First-principles data

| Formula | Symmetry | System | Theory | Remark | Maximum zone-center phonon frequency (no LO-TO splitting) [cm⁻¹] | experiment |
|---|---|---|---|---|---|---|
| wurtzite indium antimonide | - | +4.5% shear strain between [0001] and [1-100] | r²SCAN | doubtful: differences from other cells or methods may come from unequal k-meshes, smearings or other settings; without LO-TO splitting | 176 | unstrained InSb (zinc blende, F-43m): highest zone-centre phonon = 180 cm⁻¹ (Raman spectroscopy) |
| RuGa2 | Fddd | at 3 GPa | HSE06 | without LO-TO splitting | 304 | - |
| Cu4 Fe1 In1 | F-43m | - | r²SCAN | not the ground state; without LO-TO splitting | 345 | - |
| In2CdF4 | I4/mmm | - | r²SCAN+rVV10 | without LO-TO splitting | 369 | - |
| Ag1 La4 Li1 Mg6 | Fmm2 | - | SevenNet-l3i5 (machine-learned potential) | without LO-TO splitting | 242 | - |
| Pd2 Pt1 Sc1 | P4/mmm | at 10 GPa | PET-OMat-S (machine-learned potential) | without LO-TO splitting | 239 | - |
| Ag2 F6 Hg1 Mg1 | R-3 | - | r²SCAN | without LO-TO splitting | 466 | - |
| Cd1 Hg2 Mg1 Se4 | I-42m | -0.8% uniaxial strain along [100] | r²SCAN | without LO-TO splitting | 274 | - |
| Br5 Cr1 Li2 O1 | Cm | - | HSE06 | without LO-TO splitting | 1134 | - |
| Ge2 Ir1 Sr1 | R-3m | +1.5% biaxial strain in the (0001) plane | PBEsol | without LO-TO splitting | 190 | - |
| VFeRhPt | Pmmm | +1% uniaxial strain along [001] | PET-OMat-S (machine-learned potential) | without LO-TO splitting | 223 | - |
| Ru1 V4 W1 | Cmmm | -2% biaxial strain in the (001) plane | PET-MAD-S 1.6 (machine-learned potential) | without LO-TO splitting | 344 | - |
| TaNiGa | F-43m | - | optB88-vdW | without LO-TO splitting | 264 | - |
| Hg1 Na2 S2 | I4/mmm | - | PET-OMat-S (machine-learned potential) | without LO-TO splitting | 357 | - |
| Zn6S3Se2Te | P3m1 | +1.5% biaxial strain in the (0001) plane | Stillinger-Weber (force field) | without LO-TO splitting | 442 | - |
| Ga2 Mg1 N4 Sn1 | I-42m | - | PBEsol | without LO-TO splitting | 648 | - |
| Au1 Hf4 Ir1 | P4/mmm | +3% uniaxial strain along [001], other dimensions held | r²SCAN | without LO-TO splitting | 170 | - |
| Ruddlesden-Popper Ba2ZrO4 | - | -3% biaxial strain in the (001) plane | SevenNet-l3i5+D3(BJ) (machine-learned potential) | without LO-TO splitting | 615 | - |
| PbZn4SSe4 | I-4m2 | - | WC | without LO-TO splitting | 300 | - |
| F1 Sc1 Se1 | P63/mmc | - | PBEsol | without LO-TO splitting | 365 | - |
| Cd3 S1 Se4 Zn2 | Imm2 | - | PBEsol | without LO-TO splitting | 285 | - |
| La2 O5 Te2 Zr2 | I4/mmm | - | MACE-MPA-0+D3(BJ) (machine-learned potential) | doubtful: it relaxed to a cell whose proportions differ from the given one's by over 8%; without LO-TO splitting | 780 | - |
| AgAuCu2Sn8 | I4/mmm | - | SevenNet-l3i5 (machine-learned potential) | without LO-TO splitting | 121 | - |
| Fr2 Rb6 Se1 Te3 | Fmm2 | - | r²SCAN | without LO-TO splitting | 94 | - |
| Ru4RhAl5 | P4/mmm | - | PBEsol | without LO-TO splitting | 377 | - |
| Hf1 Pd1 Zn1 Zr1 | P4mm | - | PET-OMat-S (machine-learned potential) | without LO-TO splitting | 170 | - |
| Sr2LaCu | P4mm | - | HSE06 | without LO-TO splitting | 110 | - |
| CaMnF6 | R-3 | -4.5% uniaxial strain along [0001], other dimensions held | HISS | without LO-TO splitting | 678 | - |
| Cd6 S4 Se1 Te1 | Cm | - | r²SCAN | without LO-TO splitting | 283 | - |
| δ-TaNO | - | -0.75% biaxial strain in the (001) plane | PBEsol | without LO-TO splitting | 777 | unstrained TaNO (P21/c): highest zone-centre phonon = 835 cm⁻¹ (powder, Raman at ambient conditions) |
| Si6 Ta2 Ti1 | C222 | - | PET-MAD-S 1.6 (machine-learned potential) | without LO-TO splitting | 384 | - |
| HfSn2 | Cmcm | -2.25% biaxial strain in the (001) plane, other dimensions held | PBEsol | without LO-TO splitting | 191 | - |